{"compound": "Al2CNiSc3", "space_group": "No. 227", "method": "r2SCAN", "K [GPa]": 122}
{"compound": "WPt9In2", "space_group": "P4/mmm", "method": "r2SCAN", "K [GPa]": 235}
{"compound": "Pd8V", "space_group": "No. 139", "method": "r2SCAN", "K [GPa]": 179}
{"compound": "Mg2STe", "space_group": "No. 122", "method": "r²SCAN+rVV10", "K [GPa]": 48.7}
{"compound": "AgBa2O6Pt", "space_group": "No. 87", "method": "r2SCAN", "K [GPa]": 97.3}
{"compound": "Bi3GaS6", "space_group": "No. 36", "method": "r²SCAN+rVV10", "K [GPa]": 60.0}
{"compound": "MoV4Zr", "space_group": "No. 216", "method": "r2SCAN", "K [GPa]": 183}
{"compound": "HoMoO4Br", "space_group": "P-1", "method": "r2SCAN", "K [GPa]": 49.7}
{"compound": "As4CdMgSi2", "space_group": "No. 82", "method": "r2SCAN", "K [GPa]": 66.9}
{"compound": "As3Ba3NbO", "space_group": "No. 62", "method": "r²SCAN+rVV10", "K [GPa]": 41.2}
{"compound": "C10H8AgN2O10V4", "space_group": "No. 2", "method": "r²SCAN+rVV10", "K [GPa]": 25.0}
{"compound": "In2O6Zn3", "space_group": "No. 11", "method": "r2SCAN", "K [GPa]": 136}
{"compound": "Ag3La4Pd", "space_group": "No. 25", "method": "r2SCAN", "K [GPa]": 53.1}
{"compound": "AgBr5Pb2", "space_group": "No. 15", "method": "r²SCAN+rVV10", "K [GPa]": 34.6}
{"compound": "Co4InZr", "space_group": "No. 216", "method": "r2SCAN", "K [GPa]": 142}
{"compound": "B2O8Sr4", "space_group": "No. 2", "method": "r2SCAN", "K [GPa]": 57.0}
{"compound": "NbPd2Cu", "space_group": "I4/mmm", "method": "r2SCAN", "K [GPa]": 204}
{"compound": "CsI3Yb", "space_group": "No. 62", "method": "r²SCAN+rVV10", "K [GPa]": 18.3}
{"compound": "cerussite (CO3Pb)", "method": "r2SCAN", "K [GPa]": 61.2, "experiment": "bulk modulus 63 GPa (powder, high-pressure X-ray diffraction)"}
{"compound": "Ba2CuNiSb2", "space_group": "No. 187", "method": "r²SCAN+rVV10", "K [GPa]": 54.3}
{"compound": "O12Sr4Ti3Zn", "space_group": "No. 229", "method": "r2SCAN", "K [GPa]": 158}
{"compound": "C4NbZr4", "space_group": "No. 87", "method": "r2SCAN", "K [GPa]": 197}
{"compound": "CsRb3Ag2As2", "space_group": "Pm", "method": "r²SCAN+rVV10", "K [GPa]": 21.7}
{"compound": "B4Mo2V", "space_group": "No. 71", "method": "r2SCAN", "K [GPa]": 306}